Within MACE-MPA-0 (machine-learned potential), tetragonal Ag$_2$LuO$_4$ [I4$_1$/a] (remark: without LO-TO splitting) is found to have a highest zone-center phonon frequency of 526 cm-1.
monoclinic CaCl$_2$O$_6$ [C2/c] (with the lattice vectors of CaO$_6$Br$_2$) was studied in DD-r2SCANH, where its calculated smallest direct gap equals 9.263 eV.
tetragonal O$_6$PtSiSr$_2$ [I4/m] was studied in SevenNet-l3i5+D3(BJ) (machine-learned potential), where its elastic constant C44 equals 30.32 GPa, its Poisson's ratio (Hill average) equals 0.374, its longitudinal speed of sound in a polycrystal equals 5.864 km/s, its transverse speed of sound in a polycrystal equals 2.630 km/s and its elastic Debye temperature equals 393.9 K.
rhombohedral Pd$_2$Te$_3$ [R$\bar{3}$m] was studied in LDA (remark: doubtful), where its density of states within about 0.2 eV of the Fermi level equals 0.401 states/eV per atom.
Within LC-ωPBE, trigonal Ca$_2$O$_3$Zn [P$\bar{3}$m1] (with the lattice vectors of Ca$_2$CdO$_3$) is found to have a calculated band gap of 9.43 eV.
Within PBEsol, InZrN2 [P4/mmm] (on the lattice of YZrN2) is found to have an elastic constant C13 of 118.6 GPa, an elastic constant C33 of 299.9 GPa, an elastic constant C44 of 43.08 GPa, a Poisson's ratio (Hill average) of 0.318, a longitudinal speed of sound in a polycrystal of 5.934 km/s and a transverse speed of sound in a polycrystal of 3.063 km/s.
rhombohedral ordered Zr$_{0.75}$Ti$_{0.25}$S$_2$ [R$\bar{3}$m] (under an applied pressure of 1 GPa) was studied in rev-vdW-DF2 (remark: doubtful: the gap is so narrow that the bands may be inverted), where its hole mass (harmonic mean over directions) equals 0.646 m_e.
Within MS-B86bl, HfFe2 [Fd-3m] is found to have a net magnetic moment of 1.13 μB/atom. As measured, it has a saturation moment per atom of 1.12 μB (4.2 K, saturation magnetization).
monoclinic B$_3$Mg$_2$ [C2/m] (with the lattice vectors of Mg$_2$C$_3$) was studied in HSE06 (remark: doubtful: a control may not isolate what it is meant to, or may not be quite as described), where its density of states within about 0.2 eV of the Fermi level equals 0.183 states/eV per atom.
cubic F$_6$SrW [Fm$\bar{3}$m] (initially in the Fm-3m phase) was studied in PET-MAD-S 1.6 (machine-learned potential), where its bulk modulus equals 52 GPa.
Within TM, Fe2Co [P-3m1] (+1.2% biaxial strain in the (0001) plane) is found to have a net magnetic moment of 2.32 μB/atom.
trigonal BaIrO$_6$Sn [P312] was studied in optB88-vdW, where its net magnetic moment equals 0.24 μB/atom.
Within PBEsol, CoCu5 [C2/m] is found to have a formation energy of 0.11 eV/atom.
Within r2SCAN, orthorhombic sulphur dioxide [Aea2] (under an applied pressure of 1.5 GPa) is found to have a hole mass (harmonic mean over directions) of 1.761 m_e.
Within PET-MAD-S 1.6 (machine-learned potential), monoclinic Bi$_5$SY$_6$ [C2/m] is found to have a shear modulus (Hill average) of 32.93 GPa, a Young's modulus (Hill average) of 81.74 GPa, a Poisson's ratio (Hill average) of 0.241, a longitudinal speed of sound in a polycrystal of 3.593 km/s, a transverse speed of sound in a polycrystal of 2.098 km/s and an elastic Debye temperature of 223.5 K.
crystalline borazine (BH$_2$N) (under an applied pressure of 2 GPa) was studied in HSE06+D3(BJ) (remark: without LO-TO splitting), where its highest zone-center phonon frequency equals 3648 cm-1. Measurements on BH2N (P43212) at ambient pressure find a highest zone-centre phonon of 3442 cm⁻¹ (105 K, ATR infrared spectroscopy).